With r2SCAN meta-GGA, we obtain for a La3RhPt2In3(10-10) slab in P-62m (6.6 Å film) a surface energy of 1.16 J/m^2.
With HSE06 hybrid DFT, we obtain for AuGaS2 in Cc a computed minimum direct band gap of 2.819 eV.
With HSE06 hybrid DFT, we obtain for a PtAg5(10-10) slab in P-62m (12.8 Å film) a vacuum work function of 4.20 eV.
Calculations on a copper atom occupying a manganese lattice site (next to 3 Br and 3 Cl) in Mn2Cl2BrI in Cm (1 in 8) with SOGGA (remark: doubtful: it includes the strain energy of another functional's geometry) yield a substitution energy E_sub of 1.39 eV.
With PET-OMat-S (machine-learned potential), we obtain for TiNi4Al5 in P4/mmm a second-order elastic constant C44 of 119.6 GPa, a Poisson's ratio (Hill) of 0.279, a longitudinal sound velocity v_l (polycrystalline) of 6.728 km/s, a polycrystalline shear wave velocity of 3.726 km/s and a Θ_D (elastic) of 527.9 K.
With PET-OMAD-S (machine-learned potential), we obtain for Sc2ZrTi3Nb2C8 in C2/m a G_H of 156.8 GPa, a Hill-averaged Young's modulus of 387.2 GPa, a frequency of the highest optical mode at Γ in the computed cell of 735.0 cm-1, a ΔH_mix relative to ScZr2NbC4 (Imma) and ScTi2NbC4 (Imma) of 25.32 meV/atom, a Poisson's ratio (Hill) of 0.234 and a longitudinal sound velocity v_l (polycrystalline) of 8.908 km/s.
With r2SCAN meta-GGA, we obtain for the (110) surface of TiNbV in P4/nmm (6.7 Å film) a near-Fermi-level density of states (DOS, window half-width ≈ 0.2 eV) of 1.407 states/eV per atom.
With HSE06+D3(BJ), we obtain for 1T-PdS2 in P-3m1 a volume per atom of 16.1 Å3/atom. Measurements on PdS2 (Pbca) find a volume of 18.99 Å³/atom (diffraction).
Calculations on a NbCu2(11-20) slab in P6/mmm (4.2 Å film) with optB86b-vdW yield a vacuum work function of 4.81 eV.
With mBEEF, we obtain for a WIrCo2(110) slab in Cmcm (9.1 Å film) a vacuum work function of 5.02 eV.
Calculations on W substituting for Re in RbReO4 in I41/a (1 in 8) with GW (G0W0@r2SCAN) yield a computed largest spacing between adjacent energy levels near the Fermi level of 4.587 eV and a computed highest occupied to lowest unoccupied eigenvalue gap of 2.285 eV.
With LAK, we obtain for WTlO4 in Cmmm a near-Fermi-level density of states (DOS, window half-width ≈ 0.4 eV) of 0.278 states/eV per atom.
With r2SCAN meta-GGA, we obtain for an Ag3Cu4(010) slab in Cm (5.5 Å film) a surface energy of 1.38 J/m^2.
With r2SCAN+rVV10, we obtain for Sb substituting for Ti in HfTiS2Se2 in P2/m (1 in 4) (remark: doubtful: it includes the strain energy of another functional's geometry) a substitution energy E_sub of 3.92 eV.
Calculations on the (001) surface of Pt2Cu in I4/mmm (22.3 Å film) with r2SCAN+SOC yield a surface energy of 2.03 J/m^2.
With HSE06 hybrid DFT, we obtain for Fe2CoNi3 in Cmmm a near-Fermi-level density of states (DOS, window half-width ≈ 0.2 eV) of 0.253 states/eV per atom, a spin polarization near the Fermi level of -23.96 % and a max. atomic spin moment m_s of 3.324 μB.
Calculations on the (10-10) surface of CuIn in P6/mmm (6.1 Å film) with BEEF-vdW (remark: doubtful) yield a near-Fermi-level density of states (DOS, window half-width ≈ 0.2 eV) of 0.449 states/eV per atom.
Calculations on BaSrLi2Bi2Te6 in Pm with DFT (PBEsol) yield a harmonic average of the effective mass of holes over crystal directions of 0.619 m0 and a ΔH_mix relative to BaLiBiTe3 (P21/m) and SrLiBiTe3 (P21/m) of 2.284 meV/atom.
Calculations on a neutral interstitial hydrogen atom in Mo3ReS4Se4 in Pmm2 (24-atom cell) with BEEF-vdW yield a near-Fermi-level density of states (DOS, window half-width ≈ 0.4 eV) of 0.439 states/eV per atom.
Calculations on TiRhAs in F-43m with SevenNet-0 (machine-learned potential) yield an incompressibility of 147 GPa.
With AM05, we obtain for substitutional molybdenum in gray tin (Sn) (1 in 32) (remark: doubtful: it includes the strain energy of another functional's geometry) a substitution energy E_sub of 3.76 eV.
Calculations on Ir2PtNiAl4 in P4mm with r2SCAN meta-GGA yield an E_f of -0.93 eV/atom.
With r2SCAN meta-GGA, we obtain for a neutral vacant oxygen site (site 3 of 3) in K2BaCuN6O12 in Fmmm (44-atom cell) an avg. 1NN radial relaxation around the defect (+ outward, − inward) of -0.024 Å and a maximum host-atom displacement of 0.279 Å.
With r2SCAN+SOC, we obtain for the (100) surface of Cs2SnBr4I2 in I4/mmm (15.9 Å film) (remark: doubtful: it includes the strain energy of another functional's geometry) a surface energy of 0.09 J/m^2.
With rVV10, we obtain for CuAs2Se in P3m1 a near-Fermi-level density of states (DOS, window half-width ≈ 0.4 eV) of 0.501 states/eV per atom.
With r2SCAN meta-GGA, we obtain for a nickel atom occupying a cobalt lattice site in tetragonal Ba2CoSi2O7 (1 in 4) a cell parameter a of 8.237 Å, a lattice parameter c of 5.399 Å and a change in average atomic volume of -0.057 %.
Calculations on the (010) surface of Hf6C5O in C2/m (14.6 Å film) with DFT (PBEsol) yield a near-Fermi-level density of states (DOS, window half-width ≈ 0.2 eV) of 0.331 states/eV per atom.
Calculations on Mn5Rh in P-62m with OFR2 (remark: doubtful: it includes the strain energy of another functional's geometry) yield an E_f of 0.05 eV/atom.
With r2SCAN meta-GGA, we obtain for BaAg2SnS3Se in P1 a harmonic average of the effective mass of holes over crystal directions of 0.444 m0.
With HSE06 hybrid DFT, we obtain for a CsKPt2O4(010) slab in Amm2 (7.6 Å film) (remark: doubtful: it includes the strain energy of another functional's geometry) a surface energy of 0.14 J/m^2.
Calculations on the (11-20) surface of AuAg in P-6m2 (5.7 Å film) with r2SCAN meta-GGA yield a vacuum work function of 4.53 eV.
With SCAN+rVV10, we obtain for AgZnPO4 in I-4 (remark: doubtful: it includes the strain energy of another functional's geometry) an E_f of -1.84 eV/atom.